Computed values

We ran r²SCAN on Mn4FeSb4 (space group P63/mmc) and found that its ρ is 7.21 g/cm³, its decomposition energy (negative if stable) is 83 meV atom⁻¹, its cohesive energy (E_coh) is 3.21 eV per atom and its density of states at the Fermi level is 0.44 per eV per atom.
We ran r²SCAN on UPuO4 (space group P4/mmm) and found that its magnetization M is 1.00 μB/atom.
When chalcopyrite copper gallium sulfide is calculated with HSEsol, the calculated minimum direct band gap is 2.20 eV, the ρ is 4.48 g/cm³ and the decomposition energy (negative if stable) is -115 meV atom⁻¹. Experimentally, it has a band gap of 2.5 eV (10 K, free-exciton photoluminescence) and a density of 4.38 g/cm³ (chalcopyrite, 298 K).
When SrLaCuPtO6 (space group R3) is calculated with r²SCAN, the calculated electronic band gap is 0.23 eV.
When HfVBr6 (space group P-31m) is calculated with r²SCAN+rVV10, the site magnetic moment (max.) is 2.42 μ_B, the net magnetization is 0.00 T and the energy change from FM to the most stable non-FM ordering is -34 meV per magnetic atom.
We ran a test of r²SCAN's magnetic order (no splitting calculated) on La₂LiO₆Os (space group No. 14) and found that its mean altermagnetic spin-splitting energy calculated with the HSE06 hybrid functional is 0.000 eV.
When C₄N₆ (space group No. 64) is calculated with HSE, the calculated electronic band gap is 3.00 eV.
We ran HSE on MoSeTe (space group No. 164) and found that its calculated electronic band gap is 0.93 eV.
When KLiMnO₃ (space group No. 12) is calculated with r²SCAN+U, the ρ is 3.20 g/cm³.
We ran GGA-PBE on CsO₄TiTl (space group No. 82) and found that its formation energy is -1.87 eV per atom.
When CsF₄Fe (space group No. 189) is calculated with r²SCAN, the formation energy is -2.83 eV per atom.
We ran HSE on Li2SiN2 (space group P212121) and found that its calculated electronic band gap is 4.94 eV.